DFT results

We ran r²SCAN+rVV10 on TlBO3 [Pnma] and found that its volume per atom is 11 Å³ per atom.
When TaW2MoTcO15 [P21] is calculated with r²SCAN, the volume per atom is 14 Å³ per atom.
When pentavanadium octasulfide (V5S8) [C2/m, No. 12] is calculated with r²SCAN, the volume per atom is 18 Å³ per atom.
We ran r²SCAN on Cu2AuO4 [C2/m, No. 12] and found that its volume per atom is 11 Å³ per atom.
When Tm7P3S6 [P-31m, No. 162] is calculated with r²SCAN, the volume per atom is 23 Å³ per atom.
Experimentally, NiP2 (C2/c) has a volume of 14.50 Å³/atom (diffraction). We ran DFT-LDA on cubic NiP2 [Pa-3] and found that its volume per atom is 13 Å³ per atom.
In the lab, BaMg2Si2 (I4/mmm) shows a volume of 23.98 Å³/atom (diffraction). When BaMg2Si2 [I4/mmm, No. 139] is calculated with r²SCAN, the volume per atom is 24 Å³ per atom.
When Sc2O3 (Ia-3) is measured, the volume is 11.80 Å³/atom (diffraction). When scandium oxide (Sc2O3) [Pbcn, No. 60] is calculated with HSE, the volume per atom is 11 Å³ per atom.